Calculated properties

## W2AlSb3 (space group P-4m2)
MACE-MPA-0 (machine-learned potential) results
ΔEf: 0.3 eV atom⁻¹

## full-Heusler SnNi2Hf (space group Fm-3m)
HISS results
average DOS within approximately ±0.2 eV of the Fermi level: 0.298 states/eV per atom
average electron speed at the Fermi level: 5.919 10⁵ m/s

## tetragonal Pd2Ta3 (space group I4/mmm), (001) biaxial strain, ε = +2%
DFT-r2SCAN results
lattice strain Δd/d0 of the (001) planes: -2.188 %

## NbS2 (space group R-3m)
GFN1-xTB (tight binding) results
remark: without LO-TO splitting
top zone-centre optical mode: 357 cm-1
experiment: NbS2 (3-layer polytype, R3m): highest zone-centre phonon 450 cm⁻¹ (Raman spectroscopy)

## GeBi2Se4 (space group R3m)
rVV10 results
remark: doubtful: the gap is so narrow that the bands may be inverted
directionally averaged hole effective mass (harmonic mean): 0.372 m0

## Ni5Al3 (space group Cmmm), -1% biaxial strain in the (100) plane
DFT-PBEsol results
atomic volume: 11 Å3/atom

## tetragonal In2Rh (space group P4/mmm), at the lattice parameters of CoIn2
DFT-HSE06 results
remark: without LO-TO splitting
top zone-centre optical mode: 264 cm-1

## Ti5TaIr2 (space group P-4m2)
WC results
average DOS within approximately ±0.2 eV of the Fermi level: 1.225 states/eV per atom

## triclinic AuNaHPS4 (space group P1)
DFT-PBEsol results
remark: doubtful
conduction-band effective mass: 1.21 m0

## Cd4MgS4Se (space group R3m)
PET-OMat-S (machine-learned potential) results
Hill-averaged shear modulus GH: 17.46 GPa
VRH Young's modulus: 47.06 GPa
C11: 79.48 GPa
C12: 39.53 GPa
C13: 34.62 GPa
C33: 86.27 GPa

## orthorhombic Ir2CuCr3Zr6 (space group Cmmm)
SevenNet-0 (machine-learned potential) results
atomic volume: 17 Å3/atom

## hcp Rh (space group P63/mmc)
DFT-PBEsol results
Debye temperature from elastic constants: 431.8 K
experiment: Rh (Fm-3m): Debye temperature 478 K (from elastic constants)

## triclinic SnCuF6 (space group P-1), -4.5% [010] uniaxial strain
DFT-HSE06 results
calculated VBM–CBM gap: 4.3 eV

## tetragonal Ga2ZnCuSr (space group I-4m2), at the lattice parameters of SrAuZnGa2
DFT-PBEsol results
average DOS within approximately ±0.2 eV of the Fermi level: 0.465 states/eV per atom
direction-averaged Drude plasma frequency: 5.672 eV
bare in-plane plasma frequency ωp,ab: 5.528 eV
c-axis unscreened plasma energy: 5.950 eV
orientation-averaged ρλ product: 11.78 10⁻¹⁶ Ω m²
bulk resistivity × MFP, basal plane: 11.42 10⁻¹⁶ Ω m²

## orthorhombic AlLa2Ge (space group Amm2)
DFT-HSE06 results
atomic volume: 28 Å3/atom

## tetragonal Ni2HfSi2 (space group I4/mmm)
DFT-HSE06 results
atomic volume: 13 Å3/atom